Fe2PtNi (Pmm2) was studied in DFT (LDA) (remark: doubtful: it includes the strain energy of another functional's geometry), where its formation energy equals -0.1 eV per atom. Within PET-MAD-S 1.6 (machine-learned potential), orthorhombic Tl$_{2}$InCl$_{3}$ (Cmmm) (remark: without LO-TO splitting) is found to have a highest zone-center phonon frequency of 129 cm⁻¹. A two-dimensional (2D) nanosheet of H$_{4}$MgCdO$_{4}$ (+2% in-plane biaxial strain) was studied in HSE06@PBE, where its ionization potential equals 5.6 eV. rhombohedral TeSO$_{6}$ (R-3) was studied in TPSS, where its calculated band gap equals 1.4 eV. hexagonal TaCr$_{5}$N$_{6}$ (P-6m2) was studied in DFT-PBE, where its density of states within about 0.4 eV of the Fermi level equals 0.678 states/eV per atom. rhombohedral Ba$_{3}$RhMn$_{2}$O$_{9}$ (R3m) was studied in DFT-PBEsol (remark: doubtful), where its density of states within about 0.4 eV of the Fermi level equals 0.321 states/eV per atom and its spin polarisation near the Fermi level equals -31.26 %. Within rigid-ion Morse (force field), monoclinic Sc$_{2}$GeSiO$_{7}$ (Cm) is found to have a volume of 12 Å³ per atom. monoclinic ordered Sn$_{0.75}$Ge$_{0.25}$Se (Pm) ((001) biaxial strain, ε = -0.5%) was studied in r2SCAN+rVV10, where its lattice constant a equals 4.552 Å, its lattice constant b equals 4.023 Å, its lattice constant c equals 11.41 Å, its density equals 5.917 g/cm³, its mean distance to the nearest neighbour equals 2.681 Å and its shortest distance from Sn to its first shell of neighbours equals 2.733 Å. K2Ti7V2O19 (C2/m) was studied in DFT-r2SCAN, where its largest spin moment on one atom equals 1.010 μB. Within SevenNet-0 (machine-learned potential), tetragonal CsKOs$_{4}$O$_{12}$ (I-4m2) (remark: doubtful) is found to have a formation energy of -1.2 eV per atom. Within DFT-PBEsol, Pr2SnGe2 (P4/mbm) is found to have a lattice constant a of 7.388 Å, a lattice constant c of 4.338 Å, a density of 7.655 g/cm³ and a mean distance to the nearest neighbour of 2.797 Å. rhombohedral CoCu (R-3m) (+1.5% axial strain along [11-20] at fixed cross-section) was studied in MACE-MPA-0 (machine-learned potential), where its energy relative to the unstrained cell equals 2.536 meV/atom and its uniaxial stress, positive in tension equals 4.587 GPa. Within MACE-MPA-0 (machine-learned potential), monoclinic FeCr$_{2}$Se$_{4}$ (C2/m) is found to have a volume of 19 Å³ per atom. Within DFT-r2SCAN, Na2InSn (P63/mmc) (remark: doubtful: it includes the strain energy of another functional's geometry) is found to have a formation energy of -0.2 eV per atom. Within DFT (LDA), VSn2S6 (P-3m1) (at 1 GPa) (remark: doubtful: the average over energy may be far from the value at the Fermi level itself, and can even change the other way) is found to have a density of states within about 0.2 eV of the Fermi level of 0.299 states/eV per atom. A sheet of SnCdSSe was studied in DFT-PBEsol, where its ionization potential equals 4.3 eV. Within PBE+D3(BJ), monoclinic ordered WS$_{0.25}$Se$_{1.75}$ (Pm) (+2.4% shear deformation between [010] and [001]) is found to have a mean distance to the nearest neighbour of 2.502 Å, a shortest distance from Se to its first shell of neighbours of 2.530 Å and a longest distance from Se to its first shell of neighbours of 2.543 Å. cubic LaH$_{2}$ was studied in DFT-r2SCAN, where its bulk modulus equals 64 GPa. When LaH2 (Fm-3m) is measured, the bulk modulus is 66.7 GPa (at room temperature, by high-pressure x-ray diffraction). monoclinic CSn$_{2}$N$_{4}$ (Pm) was studied in DFT-PBEsol, where its volume equals 13 Å³ per atom. Within PET-OMAD-S (machine-learned potential), tetragonal Re$_{2}$Al (I4/mmm) (remark: without LO-TO splitting) is found to have a highest zone-center phonon frequency of 361 cm⁻¹. rock-salt ZnS (Fm-3m) was studied in rev-vdW-DF2, where its volume equals 16 Å³ per atom. Measurements on ZnS (4-layer polytype, P63mc) find a volume of 19.81 Å³/atom (diffraction). Within DFT-PBEsol, InGaAl₂N₄ (No. 6) ((010)-plane biaxial strain: +2.25%) is found to have a lattice constant a of 5.371 Å, a lattice constant b of 3.175 Å, a lattice constant c of 5.742 Å, a density of 4.995 g/cm³, a mean distance to the nearest neighbour of 1.948 Å and a shortest distance from N to its first shell of neighbours of 1.888 Å. Within rev-vdW-DF2, cinnabar-type HgSe (P3$_{2}$21) (cell parameters taken from HgS) is found to have a lowest optical phonon at the zone centre (negative if imaginary) of 35.07 cm⁻¹. cubic Si$_{3}$P$_{4}$ (Fd-3m) was studied in DFT-PBEsol (remark: doubtful), where its density of states within about 0.4 eV of the Fermi level equals 0.342 states/eV per atom.